Simulation summary

In the lab, unstrained NaBr (Fm-3m) shows a band gap of 7.1 eV. DFT-PBE predicts that NaBr (space group R-3m) (under +1.5% of biaxial strain in the (111) plane) has a theoretical widest gap near the Fermi level of 3.975 eV and a theoretical gap between filled and empty levels of 3.975 eV.
DFT-HSE06 predicts that pyrite-type PtP2 (space group Pa-3) has a theoretical widest gap near the Fermi level of 1.841 eV and a theoretical gap between filled and empty levels of 1.841 eV.
Experiment gives undoped AlP (zincblende, F-43m) a band gap of 2.43 eV (300 K, indirect). vdW-DF2 gives substitutional silicon on the phosphorus site in aluminum phosphide (AlP) (space group Imm2) ((110)-oriented, in-plane biaxial strain of -1%, 1 of 16 sites doped) a theoretical widest gap near the Fermi level of 1.432 eV and a theoretical gap between filled and empty levels of 0.000 eV.
PBE+D3(BJ) gives Bi substituting for Se (site 3 of 5) in W4Se5S3 (space group Cm) (1 in 10) (remark: doubtful: the moment doesn't fit the electron count, so bands are partly filled on this k-mesh) a theoretical widest gap near the Fermi level of 0.589 eV and a theoretical gap between filled and empty levels of 0.000 eV.
DFT-PBEsol predicts that a neutral Mg-on-Zn antisite (site 1 of 4) in Mg3Zn5O8 (space group Cm) (32-atom cell) has a theoretical widest gap near the Fermi level of 1.810 eV and a theoretical gap between filled and empty levels of 1.810 eV.
HSE06@PBE predicts that CsCNS (space group Pnma) has a theoretical widest gap near the Fermi level of 5.528 eV and a theoretical gap between filled and empty levels of 5.528 eV.
As measured, ZnMgO2 (alloy, P63mc) has a band gap of 4.5 eV (film). DFT (LDA) gives substitutional nitrogen on the oxygen site (next to 3 Mg and 3 Zn) in ZnMgO2 (space group C2/m) (1 of 16 replaced) a theoretical widest gap near the Fermi level of 1.824 eV and a theoretical gap between filled and empty levels of 0.000 eV.
DFT-PBEsol gives substitutional indium on the aluminum site (next to 1 As and 3 P) in Al2PAs (space group R3m) (1 of 14 replaced) a theoretical widest gap near the Fermi level of 1.328 eV and a theoretical gap between filled and empty levels of 1.328 eV.